Calculated properties

tetragonal barium molybdate, +1.5% biaxial strain in the (001) plane; PET-OMat-S (machine-learned potential); V/N 17.7 Å3/atom; vs experiment: unstrained BaMoO4 (I41/a): volume 16.67 Å³/atom (298 K, diffraction)
B2 ruthenium aluminide [Pm3̄m], +1.6% biaxial strain in the (110) plane, other dimensions held; DFT (r2SCAN); density of states within about 0.2 eV of the Fermi energy 0.784 states/eV per atom; mean Fermi velocity ⟨vF⟩ 5.641 10⁵ m/s; total energy per atom referenced to zero strain 10.74 meV atom⁻¹; avg. in-plane stress (+ = tension) 7.725 GPa
Ba5SrTi4O14 [Amm2], at 1.5 GPa; DFT (r2SCAN); unit cell dimension a 5.628 Å; b-axis length 5.628 Å; lattice parameter c 21.08 Å; density ρ 5.916 g/cm³; mean nearest-neighbour (NN) spacing 2.157 Å; smallest first-neighbour distance of barium 2.662 Å
ZnPdLa₂Sb₂O₂ [P4̄m2], on the lattice of La2PdZnAs2O2; DFT (r2SCAN); density of states within about 0.2 eV of the Fermi energy 0.396 states/eV per atom
MgIn2SeSTe2 [Pc]; DFT (PBEsol); electron band mass 0.14 m_0
Ge₂SiN₄ [I4̄2d], +2% uniaxial strain along [001]; GW (G₀W₀@r²SCAN); computed Eg^dir 4.649 eV; median ħω of optical transitions 10.90 eV
Ag₂C₂N₂SeS [Pm]; RPA@r²SCAN (remark: doubtful: it includes the strain energy of another functional's geometry); formation energy per atom 0.31 eV per atom
InBiSe2 [C2/c], on the lattice of InBiS2; DFT (PBEsol); computed band gap 0.00 eV
WTa₃ [Immm]; hybrid DFT (HSE06); formation energy per atom -0.07 eV per atom
RuCo4Ag3 [Pmmm]; DFT (r2SCAN) (remark: doubtful: it includes the strain energy of another functional's geometry); formation energy per atom 0.40 eV per atom
Ca2Au5Al2 [P4/mmm]; PET-OMAD-S (machine-learned potential); elastic tensor component C44 8.07 GPa; Voigt-Reuss-Hill Poisson ratio ν_VRH 0.442; polycrystalline P-wave velocity 2.998 km s⁻¹; vt (polycrystal) 0.964 km s⁻¹; elastic-constant Debye temperature TD 120.7 K
Sr₆N₂BiSb [Fm3̄m]; DFT (PBEsol); V/N 27.5 Å3/atom
Ni₃ZrGe₄ [Pm]; DFT (PBEsol); density of states within about 0.2 eV of the Fermi energy 0.484 states/eV per atom
Ga₇P₂Bi₄Sb [R3m]; PET-OMAD-S (machine-learned potential) (remark: without LO-TO splitting); ω_max(Γ) 338 1/cm
Ag₃Pd₃CaSr₂Ba₃ [C2], +2% biaxial strain in the (100) plane; MACE-MPA-0 (machine-learned potential); total energy per atom referenced to zero strain 3.992 meV atom⁻¹; avg. in-plane stress (+ = tension) 0.972 GPa
RbIrF₆ (rubidium hexafluoroiridate(V)) [R3̄m]; DFT-LDA; largest atomic spin magnetic moment 0.858 μ_B
Zn₂Be₂MgS₅ [R3m]; SevenNet-l3i5 (machine-learned potential); elastic tensor component C44 23.36 GPa; Voigt-Reuss-Hill Poisson ratio ν_VRH 0.325; polycrystalline P-wave velocity 6.233 km s⁻¹; vt (polycrystal) 3.172 km s⁻¹; elastic-constant Debye temperature TD 401.0 K
PbHfS3 [R3m]; hybrid DFT (HSE06); V/N 25.2 Å3/atom; vs experiment: PbHfS3 (Pnma): volume 23.40 Å³/atom (diffraction)
Co₂PdRu₂Mn [P4mm]; SevenNet-l3i5 (machine-learned potential) (remark: not the ground state); formation energy per atom 0.12 eV per atom
SbInF6 [R-3]; DFT (r2SCAN); elastic tensor component C33 53.56 GPa; elastic tensor component C44 30.89 GPa; polycrystalline P-wave velocity 2.751 km s⁻¹; vt (polycrystal) 1.786 km s⁻¹; elastic-constant Debye temperature TD 231.7 K
C₅H₈F₄N₂O [C2/c], -0.75% biaxial strain in the (001) plane; DD-r²SCANH; computed band gap 9.35 eV
CoMo₅Ti₂ [Pmmm], +3% uniaxial strain along [100]; EAM (force field); V/N 15.8 Å3/atom
SrRbCl₃ [P4/mbm]; hybrid DFT (HSE06); V/N 34.6 Å3/atom
TiZr6Bi [P3]; DFT (r2SCAN); computed band gap 0.00 eV
Cu₂AuLa [Cmcm]; SevenNet-l3i5 (machine-learned potential); elastic-constant Debye temperature TD 181.9 K
Bi₃Te₂S₂ [C2/m]; PET-MAD-S 1.6 (machine-learned potential) (remark: doubtful: it relaxed to a cell whose proportions differ from the given one's by over 8%); formation energy per atom -0.25 eV per atom
Ga₄CuNi₅ [P4/mmm], -2.4% biaxial strain in the (001) plane, other dimensions held; DFT (r2SCAN); density of states within about 0.2 eV of the Fermi energy 0.429 states/eV per atom; avg. in-plane stress (+ = tension) -9.892 GPa
CaBr₂ (calcium bromide) [R3̄m], on the lattice of SrBr2; hybrid DFT (HSE06); computed Eg^dir 5.239 eV
Sn₃VHfS₁₀ [P3m1]; HLE17; magnetic moment 0.07 Bohr magnetons per atom
MnPd5Si [P4/mmm], +3.6% biaxial strain in the (001) plane; DFT (PBEsol); total energy per atom referenced to zero strain 25.28 meV atom⁻¹; avg. in-plane stress (+ = tension) 6.937 GPa
Ni₂Pt₅Co₂Ru [P2/m]; SevenNet-0 (machine-learned potential) (remark: without LO-TO splitting); ω_max(Γ) 206 1/cm
PtPd3Ni4 [I4/mmm]; PBEsol+SOC; magnetic moment 0.51 Bohr magnetons per atom